## sulvanite-type Cu3TaSe4 (P-43m), -1.5% uniaxial strain along [111]
RPBE+U results
theoretical band gap: 1.83 eV
measured: unstrained Cu3TaSe4 (P-43m): band gap = 2.36 eV (powder, optical measurement)

## Cd2SSe (P3m1), -0.75% [0001] uniaxial strain
MS2 results
theoretical band gap: 1.03 eV